In2GaAlAs4 (I-4); DFT-PBEsol; volume: 25.3 Å³ per atom
Pt3CoGeSi3 (Pm); PET-OMat-S (machine-learned potential); volume: 14.8 Å³ per atom
SiO2 (Ima2), -1.2% equibiaxial strain in (001); Tersoff (force field); volume: 18.5 Å³ per atom [observed: unstrained SiO2 (P3221): volume = 12.55 Å³/atom (diffraction)]
MoY2N2O2 (P-6m2); DFT-PBEsol; volume: 13.3 Å³ per atom
Cr2O3 (R-3c), +2.25% uniaxial strain along [11-20]; DFT-PBEsol; volume: 9.4 Å³ per atom [observed: unstrained Cr2O3 (R-3c): volume = 9.66 Å³/atom (diffraction)]
MoHfN2 (P-6), +3% strain applied along the [0001] axis; DFT-PBEsol; volume: 11.6 Å³ per atom
MnP-type FeAs, +1.6% equibiaxial strain in (001); MACE-MPA-0 (machine-learned potential); volume: 13.5 Å³ per atom [observed: unstrained FeAs (Pnma): volume = 13.82 Å³/atom (diffraction)]
Ti3La4O12 (R-3), -1.5% equibiaxial strain in (0001); CHGNet 0.3.0+D3(BJ) (machine-learned potential); volume: 12.0 Å³ per atom [observed: unstrained Ti3La4O12 (R-3): volume = 12.33 Å³/atom (diffraction)]
ZrTiS4 (P-4m2), at 6 GPa; DFT-PBEsol; volume: 17.8 Å³ per atom
SnNbO4 (Cmmm), at a pressure of 3 GPa; SevenNet-0 (machine-learned potential); volume: 12.3 Å³ per atom
ordered Mg0.625Cd0.375S (P222), -1% strain applied along the [100] axis; PET-OMAD-S (machine-learned potential); volume: 23.3 Å³ per atom
ZnMgSiO4 (I2_12_12_1), +0.5% strain applied along the [010] axis; DFT-PBEsol; volume: 11.4 Å³ per atom
WIrO4 (Pmmm), -0.5% uniaxial strain along [100]; DFT-PBE; volume: 11.3 Å³ per atom
Sn5S4Te (I4/m); SevenNet-l3i5 (machine-learned potential); volume: 26.3 Å³ per atom
cubic PbCsBr3, +0.75% equibiaxial strain in (001); DFT (LDA); volume: 39.3 Å³ per atom [observed: unstrained PbCsBr3 (Pm-3m): volume = 40.45 Å³/atom (diffraction)]
Hf2TiN3 (C2/m), -2% uniaxial strain along [001]; WC; volume: 10.8 Å³ per atom